DFT results

| Formula | Space group | Theory | Atomic volume [Å^3/atom] | measured |
|---|---|---|---|---|
| NiGe$_2$ | #225 | r²SCAN | 15 | - |
| CoTi$_4$N$_2$ | #63 | r²SCAN | 12 | - |
| GaZn$_3$Ti$_4$ | #47 | r²SCAN | 15 | - |
| ZnAs$_2$ | #164 | r2SCAN+rVV10 | 19 | ZnAs2 (P21/c): volume = 23.29 Å³/atom (diffraction) |
| SnMgCu$_2$Te$_4$ | #82 | r²SCAN | 30 | - |
| β-Y2Si2O7 | C2/m | r²SCAN | 13 | volume = 12.91 Å³/atom (100 K, diffraction) |
| ZnCoFe4O8 | R3m | r2SCAN+U | 11 | - |
| Al$_2$GeO$_6$H$_2$ | #33 | r²SCAN | 8 | - |
| TaSc$_3$N$_4$ | #194 | r²SCAN | 11 | - |
| PmIrSi2 | Cmcm | r²SCAN | 19 | - |
| NdTlS$_2$ | #166 | r2SCAN+rVV10 | 28 | - |
| GaNi$_3$La$_3$ | #63 | r²SCAN | 21 | - |
| SnP2S6 | R3 | r2SCAN+rVV10 | 23 | - |
| Ca2InCl5 | Cmcm | r2SCAN+rVV10 | 28 | - |
| Ga$_2$GeTe | #115 | r2SCAN+rVV10 | 26 | - |
| SnNb$_3$C$_2$ | #194 | r²SCAN | 14 | - |
| VFeO$_4$ | #12 | r2SCAN+U | 12 | VFeO4 (Cmcm): volume = 11.86 Å³/atom (diffraction) |
| HfTa2Te6 | C2/m | r2SCAN+D4 | 29 | - |
| MnMgGeO$_4$ | #62 | r2SCAN+U | 12 | - |
| TaV2C | Cm | r²SCAN | 13 | - |
| CuGeAsS | #160 | HSE06+D3 | 19 | - |
| Mo$_3$S$_7$Cl$_4$ | #14 | r2SCAN+rVV10 | 24 | volume = 23.80 Å³/atom (diffraction) |
| Ta$_3$Al$_5$La$_2$Sr$_6$O$_{24}$ | #166 | r²SCAN | 12 | - |
| Nb$_{36}$PbSr$_5$O$_{96}$ | #5 | r²SCAN | 13 | - |